Compound	Space group	Method	Remark	Volume [Å^3/atom]	expt.
Ba₄AlFeNb₂O₁₂	#38	PET-OMat-S (machine-learned potential)	doubtful	13.7	-
HfSiC2	R3m	PET-MAD-S 1.6+D3(BJ) (machine-learned potential)	-	13.0	-
GaAlAsSb	P3m1	WC	-	25.7	-
Ga₆P₅N	#8	MACE-MPA-0 (machine-learned potential)	-	18.9	-
TiNbC	#156	SevenNet-l3i5 (machine-learned potential)	-	13.8	-
YNi₅	#191	MACE-MPA-0 (machine-learned potential)	-	13.7	volume 13.65 Å³/atom (diffraction)
Al2PSb	Pmm2	PBEsol	-	24.5	-
InBN₂	#156	TPSS	-	10.7	-
CaH₂O₂	#164	PET-OMat-S+D3(BJ) (machine-learned potential)	-	10.6	volume 10.84 Å³/atom (83 K, diffraction)
TiRuNiAl	#99	PBEsol	-	13.1	-
ordered Mg₀.₅Zn₀.₅Se	#156	PET-OMat-S (machine-learned potential)	-	25.3	-
wurtzite zinc(II) sulfide	-	PBEsol	-	19.2	volume 19.81 Å³/atom (diffraction)
caesium peroxide	#71	r2SCAN	-	26.3	volume 26.11 Å³/atom (diffraction)
InGaN2	Cm	PET-OMat-S (machine-learned potential)	-	13.8	-
rock-salt lithium chloride	-	r2SCAN	-	16.3	volume 17.00 Å³/atom (diffraction)
PdIr₃Si₄	#6	PBEsol	-	14.2	-
potassium yttrium tetrafluoride	#166	PBEsol	-	15.7	KYF4 (P32): volume 16.39 Å³/atom (293 K, diffraction)
TiWSi₄	#22	PBEsol	-	13.5	-
CsCl-type LiHg	-	PBE	-	18.6	volume 17.76 Å³/atom (diffraction)
wurtzite aluminum monophosphide	#186	PBEsol	-	20.5	-
Nb₄As₃N	#5	PET-MAD-S 1.6 (machine-learned potential)	-	16.0	-
ordered In₀.₅Al₀.₅Sb	#31	LDA	-	30.9	-
titanium(IV) oxide-II	#60	rigid-ion Morse (force field)	-	10.4	TiO2 (P42/mnm): volume 10.38 Å³/atom (diffraction)
thortveitite-type indium digermanate	-	SevenNet-l3i5 (machine-learned potential)	-	13.5	volume 12.73 Å³/atom (300 K, diffraction)
Si₃C	#160	PET-OMat-S (machine-learned potential)	-	14.8	-
LiSr₄GaAs₄	#8	PBE	-	28.2	-
Ga₂Al₃P₂As₃	#44	PET-OMAD-S+D3(BJ) (machine-learned potential)	-	21.2	-
ordered Zr₀.₅Ti₀.₅Te₂	#10	PBE+D3(BJ)	-	26.5	-
CoMg₂Zn₂O₅	#44	rigid-ion Morse (force field)	-	9.3	-
In₃Al₂GaP₃As₃	#8	PET-OMAD-S (machine-learned potential)	-	24.1	-
SnSSe	#12	PET-OMat-S+D3(BJ) (machine-learned potential)	-	24.3	-
Na₂TaAsO₆	#148	PBE	-	10.9	-